Computed values

Compound & Space group & Theory & Remark & Result & lab value \\
\hline
titanium hafnium boride TiHf2B6 & P6/mmm, no. 191 & DFT-HSE06 & doubtful: it includes the strain energy of another functional's geometry & formation energy per atom -1.08 eV atom⁻¹ & - \\
L10 PtFe & P4/mmm, no. 123 & DFT-HSE06 & - & magnetic moment 1.88 Bohr magnetons per atom & net moment 1.7 μB/atom \\
AuSn2 & Pnnm & DFT (LDA) & doubtful: it includes the strain energy of another functional's geometry & formation energy per atom -0.17 eV atom⁻¹ & AuSn2 (Pbca): formation enthalpy -10.14 kcal/mol (298.15 K) \\
ordered Hf0.75Zr0.25TaN & I4mm, no. 107 & DFT-r2SCAN & - & ρ 13.72 g/cm³; average nearest-neighbor distance 2.151 Å; lattice parameter a 4.688 Å; cell parameter along the c axis 15.49 Å; average bond length from Zr to its 5 closest atoms 2.319 Å; average bond length from Hf to its 5 closest atoms 2.312 Å & - \\